Task: estimate the DFT (r2SCAN) result for intermetallic V<sub>2</sub>MoCr (space group P4/mmm).
Answer: imaginary part of the dielectric constant due to interband transitions at 0.5 eV 47, imaginary part of the dielectric constant due to interband transitions at 0.75 eV 41, imaginary part of the dielectric constant due to interband transitions at 1 eV 38, imaginary part of the dielectric constant due to interband transitions at 1.25 eV 41, imaginary part of the dielectric constant due to interband transitions at 1.5 eV 34 and imaginary part of the dielectric constant due to interband transitions at 2 eV 33

Q: What does DFT (r2SCAN) give for the uranium tantalum niobium carbide U<sub>3</sub>Ta<sub>2</sub>NbC<sub>6</sub> (space group C2/m)?
A: The average Bader volume per U atom is 16.6 Å³, the average Bader volume per Ta atom is 11.3 Å³, the average Bader volume per Nb atom is 11.4 Å³ and the average Bader volume per C atom is 12.0 Å³.

Q: What does DFT (r2SCAN) give for intermetallic Ag<sub>2</sub>Ga<sub>2</sub>Bi (space group P4/mbm)?
A: The average volume per atom is 20.6 Å³/atom.

Q: What does r²SCAN+rVV10 shifted to the HSE06 gap give for Sm(HSeO3)(SeO3)·2H2O (space group P212121)?
A: The n<sub>a</sub>(589 nm) is 1.75, the refractive index n along [010] at λ = 589 nm is 1.77 and the RI at 589 nm (along c) is 1.72.

Q: What does r²SCAN+rVV10 shifted to the HSE06 gap give for C<sub>4</sub>H<sub>8</sub>Br<sub>2</sub>O<sub>2</sub>Zn (space group P2<sub>1</sub>/c)?
A: The photon energy hν at the 1 per micron onset of direct absorption is 5.99 eV, the calculated blueshift of the absorption onset from the bandgap is 0.08 eV, the photon energy hν at the 10 per micron onset of direct absorption is 6.20 eV, the α at 589 nm (direct transitions only) is 0.00 per μm and the theoretical maximum power conversion efficiency of a 0.5 μm thick solar cell from direct absorption is 0.0 %.

Task: estimate the DFT (r2SCAN) result for EuI3O9 (space group P21/c).
Answer: absolute local spin moment on Eu including SOC 5.95 μB and total spin magnetic moment with spin-orbit coupling 5.98 μB per formula unit

Task: estimate the DFT (r2SCAN) result for intermetallic Zr<sub>2</sub>CdIn (space group Cmmm).
Answer: imaginary part of the dielectric constant due to interband transitions at 0.5 eV 60, imaginary part of the dielectric constant due to interband transitions at 0.75 eV 29, imaginary part of the dielectric constant due to interband transitions at 1 eV 22, imaginary part of the dielectric constant due to interband transitions at 1.25 eV 19, imaginary part of the dielectric constant due to interband transitions at 1.5 eV 16 and imaginary part of the dielectric constant due to interband transitions at 2 eV 14

Task: estimate the DFT (r2SCAN) result for the strontium iridium carbide Sr<sub>4</sub>Ir<sub>3</sub>C<sub>5</sub> (space group C2/m).
Answer: σ<sub>abs</sub>/V for a small spherical nanoparticle in water at λ = 400–700 nm 17 μm²/μm³ and σ<sub>abs</sub>/V for a small spherical nanoparticle in water at λ = 700–1350 nm 8.2 μm²/μm³

Task: estimate the hybrid DFT (HSE06) result for Cu<sub>2</sub>GeS<sub>3</sub> (space group Cmc2<sub>1</sub>).
Answer: calculated minimum vertical gap between the valence and conduction bands 1.50 eV and calculated band gap including spin-orbit coupling 1.47 eV
When Cu2GeS3 (Cc) is measured, the band gap is 1.59 eV (exciton photoluminescence) and the band gap is 1.65 eV (powder, 295 K, quantum-efficiency edge).

Q: What does DFT (r2SCAN) give for CaPd3P (space group P4/nmm)?
A: The ρλ along the worst axis is 21.3 ×10⁻¹⁶ Ω m².

Task: estimate the DFT (r2SCAN) result for the radium strontium rhenium oxide Ra<sub>2</sub>SrReO<sub>6</sub> (space group R-3).
Answer: onset of opposite-spin states below the top of the valence band 2.65 eV and CBM offset between the two spin channels 0.04 eV

Q: What does DFT (r2SCAN) give for Rb2HfMoN4 (space group I-4)?
A: The calculated bandgap is 2.28 eV.

Q: What does DFT (r2SCAN) give for ZrNbGeC (space group P-3m1)?
A: The average volume per atom is 15.4 Å³/atom.

Task: estimate the DFT (r2SCAN) result for Sc12Pt6Bi (space group Im-3).
Answer: spectral reflectance R(λ) at 450 nm 44 %, spectral reflectance R(λ) at 550 nm 49 %, spectral reflectance R(λ) at 633 nm 50 % and spectral reflectance R(λ) at 650 nm 52 %

Q: What does DFT (r2SCAN) give for the nickel iron sulfide Ni<sub>2</sub>FeS<sub>4</sub> (space group Fd-3m) (remark: metallic, and in good metals electrons carry most of the heat)?
A: The Pugh ratio (K/G) is 2.36, the longitudinal sound velocity is 5.57 km s⁻¹, the shear sound velocity is 2.90 km s⁻¹, the Debye sound velocity v<sub>D</sub> is 3.25 km s⁻¹, the characteristic Debye temperature Θ is 384 K and the minimum lattice thermal conductivity κ<sub>min</sub> is 1.0 W/(m·K).

Task: estimate the DFT (r2SCAN) result for the calcium nickel arsenide CaNi<sub>2</sub>As<sub>2</sub> (space group P-3m1).
Answer: nickel 3d occupation number per atom 8.9, occupied Ni 3d band centre relative to E<sub>F</sub> -2.23 eV, arsenic 4s occupation number per atom 1.7, occupied As 4s band centre relative to E<sub>F</sub> -11.68 eV, arsenic 4p occupation number per atom 4.1 and occupied As 4p band centre relative to E<sub>F</sub> -3.79 eV